Computed values

Ga4As3Bi (space group Pmm2), +1.5% biaxial strain in the (001) plane | DFT (PBEsol) | average volume per atom: 25.1 Å3/atom
HfTaTiVSi8 (space group Cm) | DFT (PBEsol) | average volume per atom: 14.3 Å3/atom
EuCuCd4 (space group P-62m) | PBE+U | average volume per atom: 23.3 Å3/atom
GeSi₅ (space group Pmma, No. 51) | SevenNet-0 (machine-learned potential) | average volume per atom: 20.9 Å3/atom
Ru₂CeSi₂ (space group I4/mmm, No. 139), under uniaxial strain of -1% in the [100] direction | DFT (PBEsol) | average volume per atom: 16.5 Å3/atom [observed: unstrained Ru2CeSi2 (I4/mmm): volume 17.15 Å³/atom (diffraction)]
ZrSiTe (space group P4/nmm, No. 129), -0.5% equibiaxial strain in (100) | DFT-LDA | average volume per atom: 19.9 Å3/atom [observed: unstrained ZrSiTe (P4/nmm): volume 21.58 Å³/atom (diffraction)]
zinc-blende GaSb, -1% equibiaxial strain in (001) | PET-MAD-S 1.6+D3(BJ) (machine-learned potential) | average volume per atom: 28.1 Å3/atom
CdBa₂TeS₆ (space group I4/m, No. 87) | r2SCAN+D3(BJ) (remark: doubtful: it relaxed to a cell whose proportions differ from the given one's by over 8%) | average volume per atom: 25.2 Å3/atom
BaNiC2O6 (space group C2/m) | PBE+U | average volume per atom: 12.5 Å3/atom
InScS₃ (space group P3m1, No. 156) | PBE+D3(BJ) | average volume per atom: 23.9 Å3/atom
AlRuBi₂O₆ (space group P4/mmm, No. 123), under 8 GPa | DFT (PBE) | average volume per atom: 11.4 Å3/atom
TiTaCo2Si2 (space group P21/m) | PET-OMat-S (machine-learned potential) | average volume per atom: 13.2 Å3/atom